Relaxed structures from a DFT study of interstitial Fe in BN (F-43m)

They can include metastable forms and reference structures, such as a clean host or a free molecule. Learned potentials proposed many of the starting structures, and made any amorphous part.

A periodic cell (B64FeN64, net moment 2 μB), relaxed in r2SCAN with forces of up to 0.48 eV/Å left:
129
Lattice="-7.2194 0 7.2194 0 7.2194 7.2194 -7.2194 7.2194 0" pbc="T T T"
B -0.144 0.138 0.144
B -5.656 5.582 0.258
B -1.844 0.02 1.845
B -3.615 1.828 1.792
B -5.418 3.606 1.811
B -3.617 5.412 1.805
B -5.429 7.249 1.829
B -7.269 5.422 1.852
N -2.707 2.723 2.706
N -4.516 4.516 2.705
N -6.33 6.325 2.717
N -8.129 8.142 2.722
B -3.564 0.018 3.564
B -5.405 1.824 3.584
B -1.791 1.827 3.616
B -3.605 3.62 3.607
B -5.417 5.416 3.611
B -1.803 5.412 3.618
B -7.224 7.231 3.617
B -3.603 7.209 3.605
N -4.504 2.715 4.503
N -6.315 4.508 4.508
N -2.705 4.515 4.514
N -8.118 6.317 4.507
N -4.51 6.314 4.509
N -9.907 8.138 4.501
N -6.311 8.12 4.506
N -8.111 9.94 4.518
B -5.243 0.152 5.245
B -7.215 1.806 5.426
B -3.583 1.824 5.406
B -5.41 3.61 5.411
B -10.716 5.339 5.38
B -7.216 5.413 5.411
B -3.61 5.416 5.418
B -9.015 7.221 5.407
B -5.411 7.22 5.412
B -1.827 7.249 5.431
B -7.21 9.029 5.409
B -9.029 10.825 5.418
B -0.257 5.581 5.657
N -6.313 2.705 6.313
N -8.114 4.507 6.309
N -4.508 4.508 6.313
N -9.914 6.3 6.305
N -6.312 6.314 6.311
N -2.717 6.325 6.329
N -11.707 8.139 6.298
N -8.114 8.118 6.31
N -4.507 8.12 6.31
N -9.921 9.923 6.31
N -6.297 9.925 6.297
N -8.18 11.704 6.354
B -9.044 1.836 7.224
B -5.423 1.805 7.215
B -7.219 3.611 7.221
B -9.019 5.407 7.219
B -5.41 5.413 7.216
B -10.841 7.2 7.199
B -7.213 7.215 7.213
B -3.616 7.231 7.225
B -9.019 9.01 7.211
B -5.409 9.029 7.21
B -10.826 10.82 7.214
B -7.216 10.821 7.218
B -1.85 5.422 7.27
N -8.129 2.728 8.128
N -9.933 4.521 8.115
N -6.309 4.506 8.113
N -8.114 6.309 8.113
N -4.508 6.317 8.117
N -9.924 8.097 8.105
N -6.311 8.118 8.113
N -2.723 8.143 8.129
N -11.724 9.91 8.103
N -8.113 9.906 8.112
N -4.519 9.941 8.109
N -9.931 11.72 8.124
N -11.759 6.342 8.151
N -13.559 8.174 8.16
N -6.355 11.706 8.181
N -8.219 13.568 8.218
B -7.223 1.836 9.044
B -9.027 3.626 9.028
B -7.218 5.407 9.02
B -9.016 7.203 9.017
B -5.406 7.222 9.015
B -10.819 9.002 9.004
B -7.21 9.01 9.02
B -12.622 10.808 9.003
B -9.013 10.81 9.014
B -10.814 12.628 9.009
N -8.116 4.521 9.931
N -9.923 6.312 9.923
N -6.305 6.301 9.911
N -11.722 8.109 9.914
N -8.105 8.097 9.924
N -4.503 8.139 9.905
N -13.528 9.912 9.906
N -9.899 9.895 9.899
N -6.312 9.922 9.921
N -11.678 11.704 9.866
N -8.126 11.72 9.931
N -9.922 13.542 9.921
B -5.375 5.346 10.715
B -7.197 7.2 10.841
B -12.617 8.998 10.803
B -9.002 9.002 10.82
B -14.413 10.826 10.822
B -10.788 10.789 10.789
B -7.213 10.82 10.827
B -9.008 12.628 10.816
N -13.369 11.567 11.561
N -11.62 13.55 11.613
N -9.914 8.109 11.722
N -6.299 8.139 11.708
N -11.669 9.836 11.668
N -8.103 9.909 11.724
N -9.867 11.703 11.677
N -8.15 6.341 11.757
B -12.537 10.714 12.539
B -10.803 8.999 12.619
B -9.001 10.808 12.624
Fe -12.855 12.827 12.858
N -11.563 11.564 13.365
N -9.906 9.912 13.528
N -8.162 8.174 13.559
N -13.905 13.581 13.904
B -10.82 10.825 14.414

A periodic cell (B64FeN64, charge -2), relaxed in r2SCAN with forces of up to 0.43 eV/Å left:
129
Lattice="-7.2194 0 7.2194 0 7.2194 7.2194 -7.2194 7.2194 0" pbc="T T T"
B -0.045 0.047 0.044
B -3.565 3.565 0.045
B -5.426 5.428 0.073
N -2.707 2.708 2.708
N -4.512 4.513 2.707
N -6.318 6.32 2.709
N -8.122 8.123 2.708
B -3.576 0.036 3.574
B -3.608 3.609 3.609
B -0.036 3.575 3.572
B -5.415 5.416 3.607
B -7.222 7.223 3.61
B -9.024 9.025 3.618
N -4.511 2.71 4.51
N -6.317 4.513 4.512
N -2.708 4.512 4.51
N -8.121 6.318 4.511
N -4.513 6.318 4.511
N -9.903 8.146 4.507
N -6.317 8.122 4.51
N -8.145 9.904 4.507
B -5.414 0.071 5.412
B -5.414 3.607 5.415
B -10.759 5.391 5.438
B -7.224 5.416 5.416
B -3.605 5.416 5.415
B -0.069 5.428 5.428
B -9.026 7.227 5.417
B -5.415 7.226 5.415
B -10.821 9.025 5.416
B -7.226 9.026 5.417
B -9.022 10.824 5.416
B -5.406 10.759 5.416
N -6.318 2.71 6.317
N -8.12 4.511 6.317
N -4.512 4.514 6.315
N -9.904 6.325 6.327
N -6.316 6.318 6.315
N -2.709 6.319 6.317
N -11.722 8.146 6.325
N -8.121 8.122 6.318
N -4.511 8.122 6.317
N -9.927 9.93 6.318
N -6.325 9.906 6.324
N -8.143 11.724 6.326
B -9.023 1.805 7.217
B -7.221 3.609 7.223
B -9.023 5.416 7.229
B -5.415 5.416 7.225
B -10.837 7.212 7.212
B -7.222 7.223 7.222
B -3.608 7.222 7.224
B -12.633 9.025 7.228
B -9.025 9.025 7.221
B -5.416 9.026 7.228
B -10.826 10.828 7.222
B -7.21 10.838 7.212
B -9.024 12.634 7.229
N -8.121 2.708 8.122
N -9.9 4.507 8.148
N -6.317 4.512 8.12
N -11.723 6.329 8.145
N -8.121 6.321 8.12
N -4.511 6.319 8.12
N -13.542 8.149 8.147
N -9.926 8.123 8.121
N -6.32 8.123 8.119
N -2.708 8.123 8.123
N -11.728 9.928 8.119
N -8.123 9.927 8.121
N -4.507 9.903 8.146
N -9.927 11.73 8.119
N -6.327 11.725 8.144
N -8.148 13.543 8.148
B -9.024 3.616 9.027
B -10.822 5.416 9.025
B -7.229 5.417 9.025
B -12.633 7.229 9.026
B -9.025 7.223 9.024
B -5.416 7.229 9.025
B -14.434 9.025 9.026
B -10.827 9.024 9.024
B -7.222 9.027 9.024
B -3.615 9.027 9.026
B -12.632 10.821 9.025
B -9.024 10.828 9.025
B -5.416 10.824 9.025
B -10.821 12.634 9.026
B -7.228 12.634 9.027
B -9.025 14.434 9.027
N -8.147 4.509 9.901
N -9.928 6.32 9.927
N -6.329 6.329 9.9
N -11.728 8.121 9.927
N -8.123 8.124 9.923
N -4.507 8.15 9.899
N -13.541 9.901 9.899
N -9.925 9.926 9.923
N -6.319 9.93 9.926
N -11.72 11.722 9.902
N -8.121 11.731 9.927
N -9.903 13.543 9.902
B -9.024 5.417 10.823
B -5.418 5.414 10.761
B -10.826 7.222 10.828
B -7.213 7.214 10.836
B -12.632 9.025 10.821
B -9.024 9.025 10.826
B -5.415 9.026 10.821
B -10.835 10.837 10.836
B -7.222 10.828 10.827
B -9.026 12.634 10.823
N -13.655 11.602 11.573
N -11.62 13.675 11.578
N -8.145 6.329 11.721
N -9.926 8.122 11.728
N -6.329 8.148 11.719
N -11.719 9.902 11.718
N -8.12 9.928 11.728
N -9.902 11.721 11.721
B -9.025 7.228 12.634
B -10.82 9.024 12.633
B -7.227 9.026 12.634
B -9.023 10.82 12.634
Fe -12.634 12.633 12.659
N -8.15 8.15 13.541
N -9.897 9.897 13.542
N -11.57 11.578 13.651
N -13.686 13.688 13.665

A periodic cell (B64FeN64, charge +1, net moment 1 μB), relaxed in r2SCAN with forces of up to 0.30 eV/Å left:
129
Lattice="-7.2194 0 7.2194 0 7.2194 7.2194 -7.2194 7.2194 0" pbc="T T T"
B -0.011 1.794 1.785
B -1.808 3.606 1.798
B -3.609 5.415 1.807
B -5.421 7.212 1.797
N -2.712 2.708 2.694
N -4.515 4.511 2.698
N -6.322 6.309 2.695
N -8.127 8.116 2.691
B -3.575 0.063 3.588
B -5.417 1.818 3.602
B -1.817 1.799 3.596
B -3.614 3.609 3.602
B -0.059 3.57 3.579
B -9 5.434 3.591
B -5.419 5.409 3.602
B -1.809 5.406 3.608
B -7.233 7.201 3.595
B -3.614 7.205 3.606
B -5.447 8.951 3.57
N -4.514 2.708 4.506
N -6.321 4.509 4.506
N -2.712 4.505 4.507
N -8.124 6.316 4.506
N -4.519 6.309 4.506
N -9.916 8.137 4.505
N -6.35 8.083 4.5
N -8.16 9.89 4.502
B -5.708 10.52 5.312
B -5.431 0.043 5.417
B -3.614 1.811 5.413
B -9.005 3.592 5.422
B -5.418 3.608 5.411
B -1.822 3.598 5.413
B -7.221 5.409 5.411
B -3.613 5.409 5.409
B -9.008 7.239 5.411
B -5.426 7.2 5.411
B -1.806 7.207 5.412
B -7.275 8.966 5.408
B -3.626 8.977 5.425
B -7.254 12.601 5.433
B -10.732 5.528 5.569
N -6.321 2.708 6.312
N -8.12 4.51 6.319
N -4.516 4.509 6.313
N -6.323 6.307 6.316
N -2.711 6.31 6.31
N -11.734 8.133 6.322
N -8.132 8.11 6.323
N -4.522 8.096 6.325
N -9.936 9.923 6.319
N -8.149 11.717 6.334
N -9.868 6.379 6.351
N -6.372 9.853 6.372
B -5.424 1.806 7.218
B -10.816 3.622 7.226
B -7.223 3.604 7.215
B -3.617 3.608 7.216
B -12.628 5.436 7.232
B -9 5.416 7.242
B -5.417 5.41 7.213
B -1.809 5.412 7.214
B -10.83 7.246 7.244
B -7.219 7.21 7.223
B -3.608 7.215 7.21
B -9.033 9.024 7.223
B -5.415 9.001 7.234
B -7.24 10.824 7.236
N -8.129 2.703 8.108
N -9.911 4.515 8.13
N -6.322 4.509 8.117
N -11.731 6.335 8.133
N -8.114 6.314 8.131
N -4.51 6.322 8.109
N -13.543 8.114 8.108
N -9.928 8.127 8.129
N -6.32 8.118 8.122
N -2.71 8.123 8.107
N -11.737 9.923 8.12
N -8.128 9.922 8.125
N -4.516 9.932 8.104
N -9.923 11.731 8.112
N -6.319 11.729 8.109
N -8.122 13.534 8.107
B -5.437 3.596 9.002
B -7.228 5.403 9.018
B -3.576 5.443 8.983
B -9.027 7.214 9.032
B -1.798 7.226 9.005
B -5.407 7.253 8.992
B -10.842 9.006 9.013
B -7.221 9.023 9.029
B -3.608 9.039 9.005
B -9.007 10.83 9.005
B -5.415 10.832 9.014
B -7.216 12.633 9.011
N -11.716 11.753 9.845
N -8.132 4.505 9.913
N -9.926 6.312 9.926
N -6.336 6.349 9.899
N -11.739 8.098 9.908
N -8.123 8.117 9.93
N -4.508 8.146 9.902
N -13.549 9.911 9.91
N -9.904 9.896 9.899
N -6.32 9.929 9.918
N -8.118 11.731 9.912
N -9.919 13.549 9.913
B -5.33 5.656 10.66
B -10.694 10.794 10.722
B -7.234 7.23 10.84
B -9.013 9.002 10.838
B -7.218 10.829 10.824
N -8.122 6.304 11.727
N -9.928 8.107 11.727
N -6.329 8.137 11.724
N -11.812 9.75 11.738
N -8.12 9.919 11.726
N -9.848 11.728 11.719
N -11.714 13.687 11.703
N -13.713 11.582 11.799
Fe -11.831 11.7 11.78
B -7.223 9.026 12.633
N -8.126 8.118 13.525
N -9.942 9.926 13.518
N -13.532 13.525 13.515
N -11.63 11.854 13.642
B -7.222 7.214 14.424
B -9.03 9.021 14.427

A periodic cell (B64FeN64, charge -2), relaxed in r2SCAN with forces of up to 0.53 eV/Å left:
129
Lattice="-7.2194 0 7.2194 0 7.2194 7.2194 -7.2194 7.2194 0" pbc="T T T"
B -5.536 7.057 1.66
B -3.606 1.811 1.801
B -3.634 5.358 1.809
B -9.016 7.22 1.801
N -2.703 2.708 2.702
N -4.52 4.486 2.728
N -6.348 6.296 2.714
N -8.115 8.122 2.701
B -5.412 1.809 3.611
B -1.795 1.81 3.604
B -7.213 3.609 3.612
B -3.61 3.612 3.615
B -9.015 5.414 3.61
B -5.407 5.424 3.604
B -1.782 5.401 3.622
B -10.821 7.223 3.611
B -7.208 7.218 3.606
B -3.612 7.278 3.673
B -5.463 9.074 3.67
N -4.506 2.71 4.505
N -6.311 4.51 4.514
N -2.703 4.502 4.521
N -8.109 6.315 4.5
N -4.514 6.323 4.521
N -9.915 8.128 4.5
N -6.333 8.13 4.524
N -8.118 9.934 4.504
B -7.208 1.808 5.417
B -3.602 1.822 5.403
B -9.013 3.613 5.415
B -5.408 3.608 5.416
B -1.807 3.619 5.407
B -10.82 5.415 5.417
B -7.21 5.413 5.411
B -3.606 5.418 5.408
B -12.623 7.224 5.417
B -8.996 7.219 5.398
B -5.412 7.225 5.407
B -7.207 9.023 5.402
N -6.305 2.705 6.318
N -8.109 4.507 6.311
N -4.506 4.514 6.314
N -9.902 6.301 6.277
N -6.303 6.316 6.308
N -2.704 6.321 6.313
N -11.713 8.144 6.282
N -8.069 8.132 6.266
N -4.507 8.129 6.313
N -6.315 9.931 6.311
N -9.916 9.954 6.293
N -8.122 11.735 6.309
B -10.677 7.346 7.099
B -9.015 1.81 7.216
B -10.824 3.616 7.213
B -7.207 3.607 7.217
B -9.022 5.417 7.217
B -5.409 5.414 7.213
B -1.803 5.414 7.213
B -7.208 7.218 7.2
B -3.606 7.224 7.213
B -12.603 9.002 7.245
B -5.413 9.031 7.214
B -8.964 9.071 7.179
B -10.825 10.828 7.224
B -7.226 10.821 7.22
B -5.449 12.577 7.165
N -9.672 8.112 7.897
N -8.114 2.706 8.116
N -9.918 4.498 8.109
N -6.31 4.517 8.118
N -11.925 6.079 8.095
N -8.08 6.287 8.101
N -4.507 6.319 8.118
N -13.566 8.109 8.095
N -6.311 8.124 8.114
N -2.702 8.124 8.117
N -8.101 9.947 8.115
N -4.509 9.929 8.117
N -11.746 9.966 8.133
N -9.923 11.736 8.119
N -6.358 11.687 8.108
N -8.126 13.532 8.113
B -9.016 3.612 9.02
B -5.425 3.623 9.026
B -7.211 5.407 9.016
B -8.956 7.212 8.983
B -5.412 7.223 9.02
Fe -10.935 7.333 8.95
B -14.429 9.021 9.02
B -7.218 9.029 9.021
B -9.018 10.828 9.027
B -5.424 10.828 9.024
B -10.825 12.634 9.025
B -7.229 12.613 9.023
B -10.958 9.162 9.19
N -8.102 4.499 9.921
N -6.31 6.32 9.921
N -8.103 8.13 9.921
N -4.506 8.125 9.923
N -6.314 9.923 9.926
N -13.558 9.95 9.931
N -9.903 9.97 9.947
N -11.73 11.743 9.929
N -8.123 11.727 9.926
N -9.921 13.539 9.923
N -9.814 6.212 9.993
N -11.727 8.358 10.181
B -7.223 3.619 10.819
B -5.412 5.42 10.832
B -7.216 7.225 10.827
B -9.018 9.027 10.822
B -10.822 10.849 10.852
N -8.103 6.321 11.738
N -6.308 8.124 11.728
N -8.108 9.931 11.734
N -13.537 11.739 11.727
N -9.916 11.743 11.735
N -11.725 13.54 11.728
N -9.891 8.141 11.76
N -11.737 9.981 11.78
B -7.222 5.425 12.624
B -9.01 7.227 12.632
B -10.821 9.044 12.638
B -12.626 10.844 12.642
N -8.12 8.125 13.53
N -9.917 9.933 13.539
N -11.731 11.717 13.512
N -13.552 13.532 13.505
B -7.227 7.219 14.419

A periodic cell (B64FeN64, net moment 2 μB), relaxed in r2SCAN with forces of up to 0.81 eV/Å left:
129
Lattice="-7.2194 0 7.2194 0 7.2194 7.2194 -7.2194 7.2194 0" pbc="T T T"
B -1.773 0.017 1.785
B -3.584 1.818 1.784
B -5.401 3.612 1.79
N -2.69 2.714 2.687
N -4.498 4.516 2.687
N -6.303 6.314 2.688
N -8.107 8.12 2.686
B -5.402 1.818 3.604
B -1.791 1.806 3.587
B -7.204 3.608 3.599
B -3.596 3.614 3.59
B -5.402 5.414 3.595
B -7.208 7.217 3.59
B -5.389 8.984 3.633
N -4.496 2.714 4.495
N -6.307 4.514 4.493
N -2.694 4.513 4.492
N -8.12 6.319 4.479
N -4.496 6.314 4.494
N -9.918 8.122 4.484
N -6.307 8.111 4.499
N -8.11 9.931 4.485
B -5.401 0.017 5.414
B -7.195 1.813 5.414
B -3.597 1.805 5.394
B -8.996 3.608 5.411
B -5.406 3.607 5.398
B -1.792 3.609 5.393
B -7.226 5.421 5.381
B -3.595 5.415 5.397
B -9.018 7.22 5.388
B -5.403 7.23 5.386
B -7.209 9.029 5.391
B -3.583 8.995 5.431
B -7.223 12.631 5.418
N -6.323 6.359 6.25
N -6.296 2.707 6.306
N -8.129 4.513 6.277
N -4.51 4.513 6.295
N -9.925 6.318 6.284
N -2.684 6.317 6.292
N -11.718 8.12 6.295
N -8.117 8.133 6.286
N -4.494 8.127 6.296
N -9.917 9.931 6.293
N -6.305 9.928 6.297
N -8.107 11.727 6.298
B -5.468 5.432 7.1
B -8.993 1.812 7.211
B -10.808 3.606 7.202
B -7.217 3.616 7.189
B -3.602 3.607 7.21
B -9.028 5.42 7.181
B -14.419 7.219 7.208
B -10.816 7.216 7.197
B -7.222 7.239 7.185
B -3.573 7.261 7.163
B -12.613 9.009 7.201
B -9.015 9.027 7.197
B -5.397 9.036 7.194
B -7.203 10.828 7.203
B -8.987 12.631 7.184
N -6.473 4.64 7.932
N -4.462 6.426 8.008
N -8.099 2.708 8.108
N -9.913 4.514 8.099
N -11.715 6.315 8.102
N -8.155 6.358 8.082
N -13.519 8.114 8.106
N -9.904 8.109 8.097
N -6.315 8.147 8.09
N -2.678 8.138 8.099
N -11.684 9.85 8.083
N -8.108 9.928 8.098
N -4.496 9.931 8.105
N -9.879 11.733 8.077
N -6.3 11.732 8.102
N -8.101 13.536 8.104
B -7.308 5.431 8.937
B -3.438 5.534 8.873
B -9.008 3.608 9.001
B -10.812 5.415 9.006
B -12.615 7.214 9.011
B -9.019 7.229 9.004
B -5.407 7.315 8.999
B -14.424 9.012 9.011
B -10.771 8.983 9.014
B -7.214 9.035 9.01
B -8.998 10.815 9.02
B -7.204 12.63 9.008
Fe -5.193 5.142 9.222
B -12.425 10.531 9.195
N -8.111 4.515 9.896
N -9.91 6.316 9.91
N -6.395 6.432 9.946
N -11.704 8.104 9.918
N -8.109 8.127 9.915
N -4.496 8.143 9.908
N -13.536 9.853 9.938
N -9.829 9.852 9.93
N -6.302 9.928 9.91
N -8.107 11.728 9.911
N -9.896 13.552 9.901
N -11.547 11.255 10.052
B -7.196 3.608 10.801
B -9.01 5.417 10.814
B -10.805 7.211 10.822
B -3.602 7.222 10.804
B -7.245 7.263 10.835
B -8.975 8.996 10.824
B -9.015 12.62 10.813
B -10.687 10.684 10.937
B -5.541 5.542 10.971
N -8.115 6.321 11.724
N -9.896 8.104 11.728
N -6.305 8.139 11.728
N -8.092 9.921 11.726
N -13.547 11.733 11.745
N -9.883 11.713 11.741
N -11.723 13.552 11.728
N -11.694 9.854 11.792
B -9.004 7.213 12.626
B -12.607 10.817 12.626
B -10.815 12.62 12.612
N -8.098 8.122 13.525
N -9.899 9.92 13.53
N -11.714 11.727 13.518
N -13.522 13.537 13.522
B -12.617 12.633 14.421

A periodic cell (B64FeN64, charge +4), relaxed in HSE06 with forces of up to 0.21 eV/Å left:
129
Lattice="-7.2194 0 7.2194 0 7.2194 7.2194 -7.2194 7.2194 0" pbc="T T T"
B -1.795 1.795 0.012
B -0.084 0.073 0.081
B -3.531 3.53 0.074
B -5.651 5.541 0.365
B -1.816 0.019 1.813
B -3.591 1.816 1.79
B -0.011 1.818 1.817
B -5.404 3.593 1.833
B -1.793 3.599 1.817
B -3.605 5.394 1.834
B -7.277 5.427 1.866
B -5.447 7.256 1.854
N -2.699 2.712 2.704
N -4.514 4.509 2.709
N -6.333 6.32 2.718
N -8.123 8.131 2.709
B -3.531 0.084 3.518
B -5.4 1.869 3.548
B -1.791 1.818 3.597
B -7.22 3.612 3.613
B -3.601 3.622 3.607
B -0.058 3.552 3.552
B -8.998 5.424 3.596
B -5.416 5.415 3.623
B -1.821 5.41 3.611
B -7.222 7.227 3.62
B -3.617 7.208 3.612
B -5.42 9 3.604
N -4.509 2.72 4.495
N -6.319 4.51 4.508
N -2.711 4.513 4.509
N -8.12 6.315 4.508
N -4.514 6.314 4.511
N -9.909 8.135 4.498
N -6.32 8.118 4.511
N -8.11 9.941 4.514
B -5.263 0.387 5.154
B -7.238 1.834 5.426
B -3.569 1.855 5.378
B -8.965 3.553 5.431
B -5.417 3.623 5.415
B -1.831 3.602 5.41
B -7.208 5.413 5.415
B -3.618 5.415 5.417
B -8.998 7.222 5.394
B -5.414 7.211 5.415
B -1.824 7.221 5.421
B -7.219 9.009 5.411
B -3.596 8.989 5.412
B -5.377 10.682 5.401
B -0.154 5.399 5.452
B -10.469 5.167 5.556
N -6.32 2.708 6.313
N -8.111 4.498 6.32
N -4.516 4.511 6.312
N -9.912 6.287 6.312
N -6.32 6.315 6.312
N -2.712 6.317 6.319
N -11.739 8.134 6.288
N -8.128 8.115 6.305
N -4.509 8.118 6.314
N -9.934 9.921 6.308
N -6.313 9.914 6.314
N -8.169 11.698 6.327
B -5.438 1.833 7.227
B -7.209 3.607 7.228
B -3.622 3.611 7.213
B -5.416 5.416 7.211
B -1.846 5.408 7.234
B -10.836 7.208 7.214
B -7.219 7.214 7.208
B -3.613 7.217 7.216
B -9.033 9.012 7.208
B -5.41 9.006 7.218
B -7.248 10.801 7.218
B -8.976 5.382 7.259
N -8.118 2.707 8.129
N -9.914 4.502 8.138
N -6.318 4.511 8.116
N -11.76 6.313 8.139
N -8.126 6.31 8.115
N -4.514 6.321 8.115
N -13.548 8.138 8.135
N -9.947 8.101 8.1
N -6.322 8.124 8.107
N -2.704 8.125 8.12
N -11.741 9.921 8.114
N -8.133 9.911 8.114
N -4.509 9.926 8.121
N -9.943 11.726 8.124
N -6.35 11.687 8.181
N -8.16 13.537 8.151
B -5.421 3.61 9.007
B -7.228 5.409 8.999
B -3.612 5.42 9.004
B -9.036 7.207 9.017
B -5.419 7.234 8.984
B -10.842 9.015 9.014
B -7.228 9.014 9.014
B -9.037 10.82 9.016
N -8.108 4.515 9.939
N -9.933 6.308 9.921
N -6.348 6.329 9.88
N -11.74 8.117 9.922
N -8.136 8.114 9.916
N -4.507 8.155 9.887
N -13.534 9.941 9.939
N -9.935 9.916 9.912
N -6.324 9.932 9.914
N -11.733 11.734 9.91
N -8.135 11.725 9.931
N -9.923 13.539 9.921
B -5.429 5.449 10.672
B -7.246 7.217 10.802
B -9.034 9.013 10.822
B -10.832 10.801 10.805
N -11.807 13.706 11.508
N -8.135 6.317 11.736
N -9.926 8.109 11.727
N -6.358 8.179 11.699
N -11.72 9.884 11.7
N -8.118 9.916 11.725
N -9.874 11.7 11.692
N -13.451 11.816 11.814
Fe -12.384 12.917 12.885
N -8.123 8.123 13.543
N -9.899 9.897 13.543
N -11.575 11.529 13.458
N -13.762 13.442 13.718

A periodic cell (B64FeN64, charge +3, net moment 3 μB), relaxed in HSE06 with forces of up to 0.26 eV/Å left:
129
Lattice="-7.2194 0 7.2194 0 7.2194 7.2194 -7.2194 7.2194 0" pbc="T T T"
B -1.788 0.013 1.776
B -3.597 1.827 1.779
B -0.014 1.786 1.779
B -5.415 3.614 1.799
B -1.808 3.601 1.794
B -3.611 5.413 1.812
B -5.423 7.209 1.798
N -2.708 2.71 2.69
N -4.514 4.509 2.697
N -6.323 6.308 2.695
N -8.126 8.116 2.69
B -3.546 0.093 3.562
B -5.415 1.828 3.602
B -1.817 1.8 3.588
B -0.075 3.535 3.568
B -7.217 3.612 3.608
B -3.613 3.61 3.602
B -9 5.436 3.581
B -5.418 5.407 3.602
B -1.81 5.402 3.612
B -7.23 7.198 3.589
B -3.613 7.197 3.609
B -5.45 8.942 3.557
N -4.514 2.71 4.505
N -6.321 4.509 4.505
N -2.71 4.504 4.508
N -8.129 6.313 4.503
N -4.517 6.306 4.507
N -9.913 8.14 4.503
N -6.34 8.089 4.5
N -8.16 9.885 4.505
B -5.437 0.059 5.424
B -7.223 1.812 5.418
B -3.616 1.818 5.412
B -9.004 3.583 5.434
B -5.419 3.609 5.409
B -1.834 3.597 5.418
B -7.218 5.405 5.407
B -3.613 5.406 5.41
B -9.003 7.239 5.408
B -5.419 7.191 5.41
B -1.8 7.206 5.418
B -7.293 8.941 5.401
B -3.598 8.967 5.435
B -5.729 10.4 5.353
B -7.272 12.614 5.464
B -10.665 5.523 5.551
N -6.32 2.707 6.312
N -8.125 4.509 6.314
N -4.516 4.508 6.314
N -6.323 6.307 6.315
N -2.705 6.309 6.309
N -11.734 8.131 6.319
N -8.136 8.104 6.324
N -4.517 8.1 6.318
N -9.938 9.922 6.323
N -8.152 11.714 6.341
N -9.862 6.379 6.354
N -6.389 9.816 6.404
B -5.426 1.808 7.217
B -10.813 3.601 7.225
B -7.223 3.6 7.21
B -3.622 3.61 7.215
B -8.993 5.409 7.247
B -5.415 5.407 7.204
B -1.814 5.416 7.219
B -12.637 5.453 7.243
B -10.835 7.25 7.247
B -7.219 7.201 7.222
B -3.596 7.216 7.202
B -9.039 9.024 7.228
B -5.407 8.978 7.249
B -7.257 10.825 7.255
N -8.125 2.703 8.108
N -9.919 4.514 8.119
N -6.321 4.508 8.116
N -11.73 6.332 8.128
N -8.115 6.31 8.132
N -4.504 6.326 8.105
N -13.54 8.115 8.109
N -9.931 8.125 8.131
N -6.321 8.115 8.125
N -2.704 8.125 8.102
N -11.74 9.927 8.127
N -8.135 9.921 8.135
N -4.517 9.932 8.098
N -9.929 11.731 8.122
N -6.317 11.728 8.105
N -8.12 13.534 8.106
B -5.453 3.589 8.989
B -7.227 5.397 9.008
B -3.551 5.465 8.961
B -9.027 7.212 9.036
B -5.391 7.278 8.969
B -10.844 9.004 9.013
B -7.223 9.025 9.039
B -9.013 10.831 9.016
B -7.218 12.635 9.014
N -8.119 4.503 9.922
N -9.923 6.308 9.927
N -6.34 6.359 9.886
N -11.737 8.1 9.912
N -8.125 8.116 9.935
N -4.5 8.156 9.895
N -13.547 9.908 9.913
N -9.913 9.899 9.911
N -6.32 9.931 9.918
N -8.126 11.732 9.918
N -11.729 11.759 9.886
N -9.912 13.554 9.906
B -5.217 5.793 10.498
B -7.233 7.24 10.847
B -9.01 9 10.844
B -10.728 10.75 10.751
N -8.109 6.294 11.728
N -9.924 8.103 11.729
N -6.322 8.136 11.724
N -11.775 9.806 11.73
N -8.126 9.925 11.727
N -9.913 11.731 11.73
N -11.695 13.682 11.679
Fe -11.997 11.792 11.799
N -13.708 11.519 11.864
N -8.121 8.119 13.525
N -9.938 9.922 13.521
N -13.53 13.53 13.515
N -11.649 11.859 13.605
B -7.225 7.221 14.43
B -9.021 9.017 14.43
